{"formula": "LiCuIn₂Se₄", "sg": "I4̄", "case": "-2.4% biaxial strain in the (001) plane", "experimental value": "unstrained LiCuIn2Se4 (alloy, I-42d): band gap = 1.5 eV", "xc": "PBE+D3", "computed lowest direct band-gap energy E_dir [eV]": 0.368}
{"formula": "CsH2SbO4", "sg": "P21", "case": "on the lattice of CsH2PO4", "xc": "DFT (PBE)", "computed lowest direct band-gap energy E_dir [eV]": 2.850}
{"formula": "HgGeCl₆", "case": "2D sheet", "xc": "HSE06@PBE", "computed lowest direct band-gap energy E_dir [eV]": 3.798}
{"formula": "wurtzite GaP", "sg": "P63mc", "case": "+0.8% uniaxial strain along [11-20]", "experimental value": "GaP (P63mc): band gap = 2.19 eV (nanostructure, film, 10 K, photoluminescence excitation)", "xc": "DFT (LDA)", "computed lowest direct band-gap energy E_dir [eV]": 1.174}